First-principles data

r²SCAN+rVV10 run on tin hexaselenohypodiphosphate (P2_1/c, no. 14) finished: cell volume per atom = 26 Å³/atom; vs expt.: volume 25.25 Å³/atom (diffraction)
r2SCAN run on Li3SiTl (R3m, no. 160) finished: cell volume per atom = 17 Å³/atom
r²SCAN+rVV10 run on InNbTi2 (P4/mmm, no. 123) finished: cell volume per atom = 18 Å³/atom
PBE run on NaLaGeI3Br3 (P3) finished: cell volume per atom = 33 Å³/atom
r2SCAN run on B4HLi3Ti (P-6m2, no. 187) finished: cell volume per atom = 10 Å³/atom
r²SCAN+rVV10 run on AsIrK (P4/nmm, no. 129) finished: cell volume per atom = 28 Å³/atom
r2SCAN run on Ag2PbBr4 (C2/m) finished: cell volume per atom = 30 Å³/atom
r2SCAN run on Ca9P (P-3m1, no. 164) finished: cell volume per atom = 41 Å³/atom
optB86b-vdW run on Mg2In2S5 (P-3m1) finished: cell volume per atom = 22 Å³/atom
r2SCAN run on LaCH (C2/m, no. 12) finished: cell volume per atom = 16 Å³/atom
r2SCAN run on BiCaPd (F-43m, no. 216) finished: cell volume per atom = 26 Å³/atom
HSE06 run on O6ScSr2Ta (I4/m, no. 87) finished: cell volume per atom = 13 Å³/atom